DFT results

Compound  Space group  observed  Functional  Remark  Volume [A^3/atom]
tetragonal TiAg$_{2}$MgS$_{4}$  I$\bar{4}$  -  AM05  -  22
WRu4  I4/m  -  PET-OMat-S (machine-learned potential)  -  14
monoclinic Sn$_{2}$GeSiO$_{8}$  P2/m  -  MACE-MPA-0 (machine-learned potential)  -  11
orthorhombic V$_{3}$B$_{2}$  Cmcm  V3B2 (P4/mbm): volume 10.02 Å³/atom (diffraction)  MACE-MPA-0 (machine-learned potential)  doubtful: it relaxed to a cell whose proportions differ from the given one's by over 8%  10